Task: estimate the HSE12s result for AuKSe in Cmcm, no. 63.
Answer: lowest zone-centre optic mode frequency (negative when imaginary) 21.10 cm^-1

Q: What does GGA-PBEsol give for CoCd4 in I4/m, no. 87 (+1.5% biaxial strain in the (001) plane)?
A: The lowest zone-centre optic mode frequency (negative when imaginary) is 46.46 cm^-1.

Q: What does r²SCAN give for Al3Ga4N3Sb4 in R3m, no. 160?
A: The lowest zone-centre optic mode frequency (negative when imaginary) is 28.92 cm^-1.

Task: estimate the GGA-PBEsol result for CdMg2O3 in P-3m1, no. 164 (at 4 GPa).
Answer: lowest zone-centre optic mode frequency (negative when imaginary) 131.4 cm^-1, directionally averaged lattice thermal conductivity κL at 300 K 11.14 W/(m·K), κ_lat ⊥ c at 300 K 12.35 W/(m·K) and isotropic average of the lattice thermal conductivity tensor at 300 K in the absence of isotopic disorder 11.53 W/(m·K)

Task: estimate the SevenNet-l3i5 (machine-learned potential) result for GaRhRuZr in F-43m, no. 216.
Answer: lowest zone-centre optic mode frequency (negative when imaginary) 116.2 cm^-1

Task: estimate the SevenNet-l3i5 (machine-learned potential) result for SnFe2Mn in Fm-3m, no. 225 (remark: not the ground state).
Answer: lowest zone-centre optic mode frequency (negative when imaginary) 102.9 cm^-1

Q: What does PET-OMat-S (machine-learned potential) give for Al2ZnNiCa in I4mm, no. 107 (on the lattice of SrNiZnAl2)?
A: The lowest zone-centre optic mode frequency (negative when imaginary) is 111.4 cm^-1.

Q: What does GGA-PBEsol give for Si5GeSn4 in I-4m2 (at 4 GPa)?
A: The lowest zone-centre optic mode frequency (negative when imaginary) is 50.34 cm^-1.

Task: estimate the AM05 result for Sr2SeH2 in I4/mmm.
Answer: lowest zone-centre optic mode frequency (negative when imaginary) 96.67 cm^-1, orientationally averaged electronic relative permittivity εr,∞ 5.186, mean long-wavelength refractive index 2.277 and ne − no 0.013

Task: estimate the GGA-PBEsol result for Al9CuMo2 in P312, no. 149.
Answer: lowest zone-centre optic mode frequency (negative when imaginary) 107.7 cm^-1

Task: estimate the HSE result for RbCl2 in C2/m, no. 12 (on the lattice of CsCl2).
Answer: lowest zone-centre optic mode frequency (negative when imaginary) 28.65 cm^-1

Q: What does LDA give for Ge3Si2C in P3m1?
A: The lowest zone-centre optic mode frequency (negative when imaginary) is 73.67 cm^-1.

Q: What does optB88-vdW give for rock-salt NbC in Fm-3m (+2.25% uniaxial strain along [111])?
A: The lowest zone-centre optic mode frequency (negative when imaginary) is 494.8 cm^-1.

Task: estimate the HSE result for OsBaO3 in Pm-3m, no. 221 (at 16 GPa).
Answer: lowest zone-centre optic mode frequency (negative when imaginary) 145.0 cm^-1

Q: What does r²SCAN give for CdHgZn2S4 in P-42m (+1.8% shear strain between [110] and [001])?
A: The lowest zone-centre optic mode frequency (negative when imaginary) is 41.35 cm^-1.

Q: What does GGA-PBEsol give for Mg2Zn3STe4 in R3m (+1.5% biaxial strain in the (11-20) plane, other dimensions held)?
A: The lowest zone-centre optic mode frequency (negative when imaginary) is 29.23 cm^-1.

Task: estimate the HSE result for Cu2CdBaP2 in P-3m1, no. 164 (on the lattice of BaMgCu2P2).
Answer: lowest zone-centre optic mode frequency (negative when imaginary) 85.20 cm^-1

Q: What does GGA-PBEsol give for CuPtLa2 in Amm2, no. 38 (-3.6% biaxial strain in the (100) plane, other dimensions held)?
A: The lowest zone-centre optic mode frequency (negative when imaginary) is 65.90 cm^-1.

Task: estimate the GGA-PBEsol result for yttrium orthoaluminate (YAlO3) in Imma, no. 74 (-1% uniaxial strain along [100]).
Answer: lowest zone-centre optic mode frequency (negative when imaginary) 115.6 cm^-1, orientationally averaged electronic relative permittivity εr,∞ 4.266 and mean long-wavelength refractive index 2.065
In experiments on unstrained YAlO3 (orthorhombic distorted perovskite (Pbnm), Pnma), the electronic permittivity is 3.625 (single crystal, along b, 300 K, spectroscopic ellipsometry). In experiments on unstrained YAlO3 (perovskite), the refractive index is 1.94 (emission peak 347 nm).

Q: What does MACE-MPA-0 (machine-learned potential) give for LuBa2AsO6 in Fm-3m, no. 225?
A: The lowest zone-centre optic mode frequency (negative when imaginary) is 122.3 cm^-1.

Q: What does r²SCAN+D3(BJ) give for ZrTaS3Te in P3m1, no. 156 (on the lattice of TaMoS3Te)?
A: The lowest zone-centre optic mode frequency (negative when imaginary) is 25.37 cm^-1.

Q: What does r²SCAN give for GaAlN2 in P4/nmm (+3% shear strain between [110] and [001])?
A: The lowest zone-centre optic mode frequency (negative when imaginary) is 170.8 cm^-1, the directionally averaged lattice thermal conductivity κL at 300 K is 19.40 W/(m·K), the κ_lat ⊥ c at 300 K is 21.86 W/(m·K), the lattice thermal conductivity κL along c at 300 K is 14.47 W/(m·K) and the isotropic average of the lattice thermal conductivity tensor at 300 K in the absence of isotopic disorder is 19.50 W/(m·K).

Q: What does HSE give for PbAg2SrS4 in I222, no. 23 (on the lattice of SrAg2GeS4)?
A: The lowest zone-centre optic mode frequency (negative when imaginary) is 42.21 cm^-1.

Q: What does GGA-PBEsol give for CdCu2SiSeTe3 in Cm, no. 8 (-2% uniaxial strain along [100])?
A: The lowest zone-centre optic mode frequency (negative when imaginary) is 41.60 cm^-1.

Task: estimate the PET-MAD-S 1.6 (machine-learned potential) result for Li3FrS2 in P-3m1, no. 164.
Answer: lowest zone-centre optic mode frequency (negative when imaginary) -28.03 cm^-1

Task: estimate the Stillinger-Weber (force field) result for ordered ZnS0.75Se0.25 in Pmn2_1, no. 31.
Answer: lowest zone-centre optic mode frequency (negative when imaginary) 87.99 cm^-1

Q: What does Stillinger-Weber (force field) give for Zn2Cd3Se2Te3 in R3m, no. 160 (+1.5% biaxial strain in the (0001) plane, other dimensions held)?
A: The lowest zone-centre optic mode frequency (negative when imaginary) is 34.32 cm^-1.

Q: What does GGA-PBEsol give for Cd6S2Te3Se in Cm, no. 8?
A: The lowest zone-centre optic mode frequency (negative when imaginary) is 23.94 cm^-1.

Q: What does r²SCAN give for AgAuSc in I4mm, no. 107 (+1% uniaxial strain along [110])?
A: The lowest zone-centre optic mode frequency (negative when imaginary) is 103.3 cm^-1.

Q: What does EAM (force field) give for L12 zirconium trialuminide in Pm-3m, no. 221?
A: The lowest zone-centre optic mode frequency (negative when imaginary) is 91.91 cm^-1.

Task: estimate the HSE12 result for AcSCl in F-43m, no. 216.
Answer: lowest zone-centre optic mode frequency (negative when imaginary) 153.3 cm^-1

Task: estimate the GGA-PBEsol result for HfCdAu2Se2Te2 in Fmm2, no. 42.
Answer: lowest zone-centre optic mode frequency (negative when imaginary) -28.01 cm^-1